Fe2Pd4CuPt (Cmmm), P = 16 GPa
functional: DFT (r2SCAN)
a-axis length: 5.352 Å
b-axis lattice constant: 7.271 Å
lattice constant c: 5.383 Å
crystal density: 12.62 g/cm3
⟨d_NN⟩: 2.620 Å
shortest Pt–X distance (X in the first shell): 2.643 Å

Cd2HgBe2S5 (R3m)
functional: MACE-MPA-0 (machine-learned potential)
volume: 21 A^3/atom

ScIrGa2 (Cmcm), uniaxially strained by +3% along [010]
functional: DFT-PBEsol
lowest optical-branch frequency at the BZ center (negative for an imaginary mode): 56.89 cm^-1

AlAg (Pmmn)
functional: BEEF-vdW
DOS near E_F (about ±0.4 eV): 0.280 states/eV per atom

La2SeO5 (Aem2), P = 2 GPa
functional: DFT (r2SCAN)
remark: without LO-TO splitting
maximum zone-center phonon frequency (no LO-TO splitting): 825 cm^-1

zinc-blende MgSe (F-43m)
functional: vdW-DF-C09
volume: 27 A^3/atom

ZrMoS4 (Pmmn), uniaxially strained by +3.6% along [100]
functional: DFT (LDA)
computed electronic band gap: 0.0 eV

LaZnGa2 (R-3m), keeping the LaAuGa2 lattice
functional: DFT (r2SCAN)
DOS near E_F (about ±0.2 eV): 0.342 states/eV per atom
Fermi-surface average of v_F: 6.094 10⁵ m/s
direction-averaged ω_p: 4.023 eV
ab-plane unscreened plasma frequency: 4.039 eV
Drude plasma energy ħω_p along the c axis: 3.992 eV
mean ρ_0 × λ over crystal directions: 20.36 10⁻¹⁶ Ω m²

In5Al2As5Sb2 (R3m)
functional: PBEsol0
computed electronic band gap: 0.5 eV

anti-B-sesquioxide-type Mg3N2 (C2/m)
functional: DFT-PBEsol
formation enthalpy: -0.7 eV atom⁻¹
experiment: Mg3N2 (Ia-3): formation enthalpy = -461.2 kJ/mol (298 K)

Ti3Ni2Ga (P4/mmm)
functional: DFT (r2SCAN)
formation enthalpy: -0.4 eV atom⁻¹

Cu3Au-type HfIr3, P = 2 GPa
functional: HSE12
volume: 15 A^3/atom
experiment: HfIr3 (Pm-3m) at ambient pressure: volume = 15.13 Å³/atom (diffraction)